DFT results

Q: What does HSE06 give for rock-salt cadmium sulfide (space group Fm-3m, cubic)?
A: The mean atomic volume is 20 Å³/atom.
When CdS (F-43m) is measured, the volume is 24.81 Å³/atom (diffraction).

Q: What does PBEsol give for CoMg2Zn3 (space group R-3m, rhombohedral) (+3.6% shear strain between [11-20] and [1-100])?
A: The density of states within about 0.2 eV of the Fermi energy is 0.510 states/eV per atom, the elastic strain energy is 3.315 meV atom⁻¹ and the shear stress component is 1.968 GPa.

Task: estimate the HSE06 result for Br4CsF2KV (space group I-4m2, tetragonal).
Answer: density ρ 3.351 g/cm³, ⟨dNN⟩ 2.519 Å, a 7.703 Å, unit-cell parameter c 9.699 Å and mean distance between the potassium site and the 12 closest atoms 3.737 Å

Q: What does r²SCAN give for Ag3AuIn8 (space group Ibam)?
A: The density of states within about 0.4 eV of the Fermi energy is 0.346 states/eV per atom and the ΔE relative to the P422 configuration is -1.303 meV atom⁻¹.

Q: What does SCAN+rVV10 give for C5MoSi3Ta (space group P3m1, trigonal) (remark: doubtful: the average over energy may be far from the value at the Fermi level itself, and can even change the other way)?
A: The density of states within about 0.2 eV of the Fermi energy is 0.293 states/eV per atom.

Task: estimate the SCAN0 result for Ge2Lu2O5 (space group P-3m1, trigonal).
Answer: calculated lowest direct bandgap 2.381 eV and median optical transition energy 7.089 eV

Task: estimate the HSE06 result for Co2Fe (space group I4/mcm).
Answer: density of states within about 0.2 eV of the Fermi energy 0.332 states/eV per atom, spin polarization near the Fermi level -41.26 % and largest on-site spin moment 2.911 μ_B

Task: estimate the r²SCAN result for C2PbSnTi4 (space group P2/m, monoclinic).
Answer: a 5.546 Å, cell length b 3.199 Å, unit-cell parameter c 7.192 Å, density ρ 7.293 g/cm³, ⟨dNN⟩ 2.358 Å and lattice angle β of the conventional cell 104.9 degrees

Q: What does HSE06 give for Co6IrNi5 (space group Cmmm, orthorhombic)?
A: The magnetic moment is 1.4 μ_B/atom.

Q: What does HSE06+D3 give for HCl (space group Pnma) (at 1.5 GPa)?
A: The average electron effective mass is 0.45 mₑ.

Q: What does PET-OMat-S+D3(BJ) (machine-learned potential) give for Ag2SeSiTe2 (space group Cmc21, orthorhombic) (+1.6% biaxial strain in the (100) plane)?
A: The mean atomic volume is 28 Å³/atom.

Q: What does LDA give for GaIrMgNi (space group F-43m, cubic)?
A: The E_form is -0.4 eV atom⁻¹.

Q: What does HSE06 give for Fe8MnNi3 (space group Pmmm, orthorhombic) (on the lattice of MnFe8Pd3)?
A: The magnetic moment is 2.7 μ_B/atom.

Task: estimate the PET-OMat-S (machine-learned potential) result for CdGePBi (space group I212121).
Answer: mean atomic volume 29 Å³/atom

Q: What does r²SCAN give for Ag5AsSc (space group P4/mmm, tetragonal) (+2% biaxial strain in the (001) plane)?
A: The calculated E_gap is 0.0 eV.

Q: What does HSE06 give for NbO8Rb3 (space group I-42m, tetragonal)?
A: The average electron effective mass is 1.95 mₑ.

Task: estimate the PBEsol result for AgAu2Pd (space group Fm-3m, cubic).
Answer: mean atomic volume 16 Å³/atom

Q: What does HSE06 give for stannite Cu2CdSnS4 (space group I-42m)?
A: The mean atomic volume is 22 Å³/atom.

Q: What does r²SCAN give for CdNiOS (space group P4/nmm)?
A: The optical reflectivity at a wavelength of 589 nm is 32.02 %, the real refractive index (589 nm) is 2.011, the Im(ñ) at 589 nm is 1.664, the real refractive index (193 nm) is 1.763 and the Im(ñ) at 193 nm is 1.346.

Q: What does SCAN+rVV10 give for DyZnSi (space group P-6m2)?
A: The mean atomic volume is 19 Å³/atom.

Q: What does MACE-MPA-0 (machine-learned potential) give for AlPt2Si (space group P21/m, monoclinic)?
A: The mean atomic volume is 16 Å³/atom.

Task: estimate the PBEsol result for CuIr2LiO6 (space group R3, rhombohedral) (on the lattice of LiIr2AgO6).
Answer: density of states within about 0.2 eV of the Fermi energy 0.679 states/eV per atom

Q: What does MACE-MPA-0 (machine-learned potential) give for Ge6Ni6V (space group P6/mmm, hexagonal) (remark: without LO-TO splitting)?
A: The highest Γ-point phonon frequency is 339 cm-1.

Task: estimate the MS-PBEl result for GeInLaN2O2 (space group P3m1, trigonal).
Answer: average electron effective mass 0.36 mₑ

Q: What does rev-vdW-DF2 give for Ga2SSe (space group R3m, rhombohedral)?
A: The average electron effective mass is 0.15 mₑ.

Task: estimate the optPBE-vdW result for Fe5Co4Ni (space group P4/m) (+1.5% shear strain between [100] and [001]).
Answer: magnetic moment 2.1 μ_B/atom
When unstrained Fe5Co4Ni (alloy, Im-3m) is measured, the saturation moment per atom is 2.126 μB (300 K, VSM saturation at room temperature).

Task: estimate the BEEF-vdW result for InRuScTa (space group P4mm, tetragonal).
Answer: density of states within about 0.2 eV of the Fermi energy 0.799 states/eV per atom and average electron speed at the Fermi level 2.253 10⁵ m/s

Task: estimate the HSE06+D3 result for HfPt2SSe5 (space group Cm, monoclinic).
Answer: mean atomic volume 22 Å³/atom

Task: estimate the PBEsol result for Fe3Ni (space group Immm, orthorhombic).
Answer: mean atomic volume 11 Å³/atom

Task: estimate the HSE06+D3(BJ) result for C20H12N4NiS8 (space group P-1, triclinic) (at 1 GPa).
Answer: magnetic moment 0.0 μ_B/atom

Task: estimate the LDA result for Y2N3 (space group P-3m1).
Answer: mean atomic volume 14 Å³/atom

Task: estimate the r²SCAN result for gamma-Nb4N3 (space group I4/mmm) (-1.5% uniaxial strain along [110]).
Answer: mean atomic volume 12 Å³/atom